Simulation summary

compound  symmetry  system  functional  V/N [A^3/atom]  measured
NaGe2N3  Cm  -  DFT-r2SCAN  12  -
MgAs2O6  P-31m, no. 162  -  DFT-PBE  10  -
BaZn2  P6/mmm, no. 191  -  DFT-r2SCAN  28  -
AgPbOBr  P4/nmm  -  r²SCAN+rVV10  22  -
K2Ni2Te2F  I4/mmm, no. 139  -  r²SCAN+rVV10  23  -
Ti2FeCo  Fm-3m  -  DFT-r2SCAN  13  -
KNiRuO4  P-1  -  r²SCAN+U  14  -
Cd(OCN)2  C2/m, no. 12  -  r²SCAN+rVV10  14  -
Cs3VO4  Fmm2, no. 42  NSP calculation  r²SCAN+U  23  -
EuHgGeSe4  Ama2, no. 40  -  r²SCAN+rVV10  27  -
La3SbSe3  R3c, no. 161  -  r²SCAN+rVV10  28  -
AlCr3O6  P2, no. 3  -  r²SCAN+U  9  -
UNpWB6  Pbam, no. 55  -  DFT-r2SCAN  11  -
double perovskite La2CoPtO6  -  -  r²SCAN+U  13  -
V2O5  C2/m, no. 12  -  DFT-r2SCAN  13  V2O5 (Pmmn): volume 12.91 Å³/atom (diffraction)
Zr2H3  Ia-3d, no. 230  -  DFT-PBEsol  10  -
KNiF4  P-62m, no. 189  -  r²SCAN+U  14  -
U10Si9  C2/m, no. 12  -  DFT-r2SCAN  18  -
EuMoN3  Pm-3m, no. 221  -  DFT-PBE  13  -
Rh2TaSbO8  Imm2  -  DFT-r2SCAN  11  -
Ca2CoMnO5  Ima2, no. 46  -  r²SCAN+U  12  -
YZr2CuGa2  Cmcm  no spin  DFT-r2SCAN  20  -
Co5H  P-1, no. 2  -  DFT-r2SCAN  9  -
WOsSi  F-43m, no. 216  -  r²SCAN+rVV10  16  -
half-Heusler LiMgBi  F-43m, no. 216  -  DFT-HSE06  26  -
LiRuO2F2  I41md, no. 109  -  DFT-r2SCAN  10  -
Cu2Pd4ThO8  I4/mmm, no. 139  -  DFT-r2SCAN  15  -
CsOsCl6  R-3, no. 148  -  DFT-HSE06  32  -
NaMn2O4  C2/m, no. 12  -  DFT-PBE  11  -
CsCoMnO4  I-4  -  DFT-PBE  19  -
YZnSn  P-6m2, no. 187  -  DFT-r2SCAN  23  -
Na2FeO3  C2/m, no. 12  -  DFT-r2SCAN  11  -